GFN1-xTB (tight binding) predicts that ordered PbSe₀.₇₅Te₀.₂₅ [C2/m] (+1.5% (100) biaxial strain) has a volume per atom of 27.1 Å³ per atom.
PET-OMat-S (machine-learned potential) predicts that Cu₃Ni [C2/m] has a volume per atom of 11.5 Å³ per atom.
rigid-ion Morse (force field) predicts that AlO₃Sc [R3c] (uniaxial strain ∥ [11̄00]: +1%) has a volume per atom of 10.1 Å³ per atom. In the lab, unstrained AlO3Sc (Pnma) shows a volume of 9.30 Å³/atom (283 K, diffraction).
TPSS predicts that CSiO4 [Imm2] has a volume per atom of 12.6 Å³ per atom.
r²SCAN predicts that Ge₃Si₅V₂W₂ [Pm] has a volume per atom of 13.7 Å³ per atom.
PET-OMat-S (machine-learned potential) predicts that As₂Bi₂Nb₃Ta [Cm] has a volume per atom of 20.6 Å³ per atom.
LDA predicts that Si₂TaTi [P6̄m2] (-2.4% (010) biaxial strain) has a volume per atom of 14.9 Å³ per atom.
PBE predicts that ordered CdSe₀.₄Te₀.₆ [Cm] has a volume per atom of 33.5 Å³ per atom.
optB88-vdW gives GeSiSn [P3m1] (uniaxial strain ∥ [0001]: -2.4%) a volume per atom of 26.4 Å³ per atom.
r²SCAN predicts that BiO₂SbTe₂ [Cmmm] (at 3 GPa) has a volume per atom of 22.9 Å³ per atom.
MACE-MPA-0 (machine-learned potential) gives ordered CsCl₀.₅Br₀.₅ [P4/mmm] (+1.5% (001) biaxial strain) a volume per atom of 40.7 Å³ per atom.
PET-OMat-S (machine-learned potential) gives B₂CoNi₃ [Fmm2] (uniaxial strain ∥ [001]: -1.5%) a volume per atom of 8.6 Å³ per atom.